First-principles data

When a neutral Ag-site vacancy (V(Ag)) in tetragonal AgReO4 (No. 88) (vs. pure elements, 48 atoms/cell) is calculated with DFT-PBEsol (remark: doubtful: it includes the strain energy of another functional's geometry), the formation energy is 1.2 eV. We ran PBE+D3(BJ) on monoclinic Sb6SSe2Te6 (No. 8) and found that its lattice constant a is 7.233 Å, its lattice constant b is 12.53 Å, its lattice constant c is 9.986 Å, its density is 6.376 g/cm³, its mean distance to the nearest neighbour is 2.912 Å and its β of the conventional cell is 103.9 °. When a neutral Se-site vacancy (V(Se)) (next to 3 Nb) in hexagonal NbMoSe4 (No. 187) (vs. pure elements, 24 atoms/cell) is calculated with DFT-PBEsol (remark: doubtful: it includes the strain energy of another functional's geometry), the formation energy is 2.6 eV. We ran DFT-PBE on a (11-20)-oriented surface of trigonal GaAlP2 (No. 156) (5.8 Å thick film) and found that its electron affinity is 4.6 eV. When a (100)-oriented surface of monoclinic IrCoGeSi (No. 4) (4.6 Å thick film) is calculated with r2SCAN+rVV10 (remark: doubtful: it includes the strain energy of another functional's geometry), the surface energy is 1.6 J/m². When a neutral Ti-site vacancy (V(Ti)) (site 1 of 2) in rhombohedral BaSrTi2O6 (No. 160) (30-atom simulation cell) is calculated with optB88-vdW, the calculated widest gap near the Fermi level is 1.806 eV and the calculated gap between filled and empty levels is 0.000 eV. Experiment gives Ba0.5Sr0.5TiO3 (alloy, Pm-3m) an optical gap of 3.2 eV (film, spin-coated at 8000 rpm on Si(100), annealed 850 C, reflectance Tauc plot). We ran DFT-PBE on Pb substituting for Ti (Pb(Ti)) in rhombohedral Ti2CN (No. 166) (site fraction 1/14) and found that its density of states within about 0.4 eV of the Fermi level is 0.351 states/eV per atom. When trigonal K2RhF6 (No. 164) is calculated with DFT-r2SCAN, the lattice constant a is 5.716 Å and the lattice constant c is 4.610 Å. In experiments on it, a = 5.74, c = 4.65 Å. We ran DFT-PBEsol on a (11-20) film of GeTe (about 10 Å thick, with Cd for the outermost Ge) and found that its mean distance to the nearest neighbour is 2.804 Å, its height between the outermost atoms is 8.567 Å and its distance from a replaced site to the nearest atom of the rest of the film is 2.841 Å. When a (11-20)-oriented surface of rhombohedral VGe2Sb (No. 160) (3.6 Å thick film) is calculated with DFT (LDA), the ionization potential is 4.9 eV. When the (100) surface of TiPdSi2 (Pmn21) (7.8 Å film) is calculated with PW91 (remark: doubtful: it includes the strain energy of another functional's geometry), the surface energy is 1.0 J/m². When a neutral N vacancy (site 3 of 6) in InAl2N3 (P3m1) (36-atom cell, from the pure elements) is calculated with DFT-PBEsol, the formation energy is 0.7 eV.